Q: What does PBE+SOC give for a (110) film of Cs (about 8 Å thick, with Rb for the outermost Cs)?
A: The DOS within ~0.2 eV of E$_{F}$ is 0.768 states/eV per atom.

Q: What does DFT-PBEsol give for the (11-20) face of millerite (NiS) (R3m, rhombohedral) (9.4 Å film)?
A: The DOS within ~0.2 eV of E$_{F}$ is 0.475 states/eV per atom.

Task: estimate the RPBE result for osbornite (TiN).
Answer: DOS within ~0.2 eV of E$_{F}$ 0.408 states/eV per atom and mean Fermi speed 7.236 10⁵ m/s

Q: What does DFT-PBE give for cubic Ti(001) (Fm-3m, cubic) (12.3 Å film)?
A: The DOS within ~0.2 eV of E$_{F}$ is 2.128 states/eV per atom.

Q: What does DFT-PBE give for the (010) surface of Ru2Pt (Immm) (3.8 Å film)?
A: The DOS within ~0.2 eV of E$_{F}$ is 1.822 states/eV per atom.

Q: What does BLYP give for monoclinic ZrTi$_{4}$N$_{5}$(100) (C2/m, monoclinic) (8.8 Å film)?
A: The DOS within ~0.2 eV of E$_{F}$ is 0.433 states/eV per atom.

Q: What does vdW-DF-cx give for NiPt (P-6m2)?
A: The DOS within ~0.2 eV of E$_{F}$ is 1.732 states/eV per atom, the spin polarisation of the electronic states near the Fermi level is -74.53 % and the largest local magnetic moment (spin contribution) is 0.786 Bohr magnetons.
As measured, Ni0.5Pt0.5 (alloy, Fm-3m) has an ordered moment of 0.28 μB (for Ni, magnetic diffuse neutron scattering).

Task: estimate the DFT (LDA) result for rhombohedral CoAuSi$_{4}$(11-20) (R-3m, rhombohedral) (7.8 Å film).
Answer: DOS within ~0.2 eV of E$_{F}$ 0.421 states/eV per atom

Q: What does optB86b-vdW give for the (11-20) surface of CoCu (P-6m2) (6.2 Å film)?
A: The DOS within ~0.2 eV of E$_{F}$ is 1.147 states/eV per atom, the spin polarisation of the electronic states near the Fermi level is -74.61 % and the largest local magnetic moment (spin contribution) is 1.822 Bohr magnetons.

Task: estimate the DFT-PBE result for tetragonal TiNiCu(110) (I4mm, tetragonal) (10.8 Å film).
Answer: DOS within ~0.2 eV of E$_{F}$ 0.589 states/eV per atom

Task: estimate the DFT (r2SCAN) result for rhombohedral PtTe (R-3m, rhombohedral).
Answer: DOS within ~0.2 eV of E$_{F}$ 0.440 states/eV per atom and mean Fermi speed 8.418 10⁵ m/s

Q: What does WC give for cubic TaNiSi(110) (F-43m, cubic) (7.9 Å film)?
A: The DOS within ~0.2 eV of E$_{F}$ is 0.403 states/eV per atom.

Q: What does DFT (LDA) give for a (11-20) film of CoPt (about 8 Å thick ({110} on the underlying cubic axes))?
A: The DOS within ~0.2 eV of E$_{F}$ is 1.315 states/eV per atom, the spin polarisation of the electronic states near the Fermi level is -61.48 % and the largest local magnetic moment (spin contribution) is 1.972 Bohr magnetons.

Q: What does DFT-PBE give for the (11-20) surface of SnSeTe (P3m1) (6.2 Å film)?
A: The DOS within ~0.2 eV of E$_{F}$ is 0.320 states/eV per atom.

Task: estimate the optB86b-vdW result for a (100) film of MnAlGe (about 8 Å thick, with Cr for the outermost Mn).
Answer: DOS within ~0.2 eV of E$_{F}$ 0.551 states/eV per atom, spin polarisation of the electronic states near the Fermi level -4.40 % and largest local magnetic moment (spin contribution) 2.378 Bohr magnetons

Q: What does PBE+SOC give for epsilon-HfH$_{2}$(100) (6.9 Å film)?
A: The DOS within ~0.2 eV of E$_{F}$ is 0.337 states/eV per atom.